r2SCAN+rVV10 run on SbTbTe3 (0001) surface [R3m, no. 160] finished: surface energy γ = 0.2 J/m^2
rev-vdW-DF2 run on InSiTe3 [P-31m, no. 162] finished: crystallographic density D_x = 5.60 g cm⁻³, energy relative to competing phases = -43 meV/atom
DFT (r2SCAN) run on GeO6Te2 [P21/c, no. 14] finished: depth of the hole polaron level = 1.78 eV, self-trapping energy E_ST of a hole = 0.50 eV
hybrid DFT (HSE06) run on La4O4Se3 [Amm2, no. 38] finished: calculated minimum direct energy gap = 2.01 eV; vs experimental value: optical gap 1.9 eV (roughly, at an unstated temperature, by diffuse reflectance)
DFT (r2SCAN) run on cobalt gallium aluminum nitride CoGa7Al24N32 [Cm, no. 8] finished: cell volume per atom = 11 Å3/atom
hybrid DFT (HSE06) run on wurtzite-kesterite silver zinc tin sulfide finished: calculated energy band gap = 1.8 eV
r2SCAN+U run on erbium chromium fluoride ErCrF6 [Fm-3m, no. 225] (remark: 4f moments left out) finished: largest atomic magnetic moment = 2.41 Bohr magnetons, saturation magnetisation μ_0M_s = 0.00 T, magnetic energy difference ΔE = E_other − E_FM (lowest-energy other order) = -1 meV per magnetic atom
hybrid DFT (HSE06) run on Pb4Zr3TiO12 [P1] finished: calculated fundamental gap including spin–orbit effects = 3.72 eV, crystallographic density D_x = 7.90 g cm⁻³, energy relative to competing phases = 45 meV/atom
DFT (r2SCAN) run on intermetallic TiPt6Ga [P4/mmm, no. 123] finished: crystallographic density D_x = 17.84 g cm⁻³, energy relative to competing phases = -5 meV/atom, cohesive energy of the solid = 5.93 eV per atom, N(E_F) = 0.50 per eV per atom
DFT (r2SCAN) run on lanthanum manganese zinc germanide La2Mn3ZnGe4 [P42/mcm, no. 132], (1 0 1) slab finished: surface energy γ = 1.1 J/m^2
G0W0 with spin-orbit coupling run on CaGeSe2 [Pm, no. 6] finished: calculated energy band gap = 1.2 eV
DFT (r2SCAN) run on barium yttrium chloride BaYCl5 [C2/c, no. 15] finished: calculated energy band gap = 4.5 eV
DFT (r2SCAN) run on PtSc7W12O48 [P1] finished: calculated energy band gap = 1.4 eV
r2SCAN+rVV10 run on lanthanum bismuth selenide La5Bi4Se [Immm, no. 71], (0 1 1) slab finished: work function φ = 3.2 eV
DFT (r2SCAN) run on intermetallic La4Rh3Au (0 0 1) surface [Pmm2, no. 25] finished: surface energy γ = 0.8 J/m^2
DFT (r2SCAN) run on intermetallic ZrFe6Sn6 (0001) surface [P6/mmm, no. 191] finished: adsorption energy of the undissociated CO2 molecule with the r²SCAN meta-GGA = -0.09 eV
hybrid DFT (HSE06) run on calcium gallium oxide Ca5Ga6O14 [Cmc21, no. 36] finished: cell volume per atom = 14 Å3/atom
DFT (r2SCAN) run on wakefieldite (yttrium orthovanadate), (3 1 0) slab finished: surface energy γ = 0.8 J/m^2
r2SCAN+rVV10 run on NaZn2F5 [Cmcm], (110) surface finished: E_vac − E_VBM = 7.5 eV
r2SCAN, with HSE06's ε∞ run on fresnoite-type K2O8V3 finished: maximum zone-center phonon frequency with LO-TO splitting = 1051 cm⁻¹
DFT (r2SCAN) run on europium aluminum fluoride EuAlF5 [Immm, no. 71] (remark: the magnetic order is undecided) finished: magnetic moment = 1.0 μB/atom
r2SCAN+rVV10 run on Ca3Cu4Ge4 [Immm] finished: cell volume per atom = 19 Å3/atom
DFT (r2SCAN) run on HfO6Si2 [C2/c, no. 15] finished: elongation ratio of the Wulff shape = 1.23, flatness of the equilibrium crystal habit = 1.02, Wulff area ratio A_{hkl}/A_total for the dominant form = 44 %, average surface energy γ_avg of the Wulff particle = 1.06 J/m^2, energy of formation of a 5 nm nanocrystal = -3.141 eV per atom, sphericity of the Wulff shape = 0.86
r2SCAN+U run on yttrium manganese iron oxide Y2MnFeO6 [P21/c, no. 14] finished: E_form = -2.9 eV per atom